DFT results

| formula | space group | system | theory | remark | result | experimental value |
|---|---|---|---|---|---|---|
| AlNaSe2 | I-42d, no. 122 | (110) surface, film 7.0 angstroms in thickness | evGW0@r2SCAN | - | calculated band gap 5.29 eV | - |
| V5Ti | Cmmm, no. 65 | (100) surface, film 6.5 angstroms in thickness | DFT-LDA | - | density of states within about 0.2 eV of the Fermi level 1.716 states/eV per atom | - |
| Al2TaTi | P4/mmm, no. 123 | Zn_Al, sublattice concentration 1/16 | DFT (PBEsol) | - | density of states within about 0.4 eV of the Fermi level 0.627 states/eV per atom | - |
| PtNbGe | P-6m2, no. 187 | (11-20) surface, film 8.6 angstroms in thickness | HSE06 hybrid DFT | - | calculated band gap 0.00 eV | bulk PtNbGe (Pnma): band gap 0 eV (metallic, no gap) |
| ordered Ge0.5Si0.5C | Ama2, no. 40 | (100) surface, film 13.2 angstroms in thickness | DFT-LDA | - | density of states within about 0.2 eV of the Fermi level 0.245 states/eV per atom | - |
| Zn5CuHf6 | Immm, no. 71 | - | SevenNet-0 (machine-learned potential) | - | shear modulus (Hill average) 10.67 GPa; Young's modulus (Hill average) 31.10 GPa; Poisson's ratio (Hill average) 0.457; longitudinal speed of sound in a polycrystal 3.448 km/s; transverse speed of sound in a polycrystal 0.969 km/s; elastic Debye temperature 126.0 K | - |
| InCu5 | Cmmm, no. 65 | (100) surface, film 5.7 angstroms in thickness | EV93 | - | work function 3.76 eV | - |
| ordered Mg1.5Cd0.5TaPd9 | I4mm, no. 107 | - | HSE06 hybrid DFT | doubtful: it includes the strain energy of another functional's geometry | formation energy -0.62 eV per atom | - |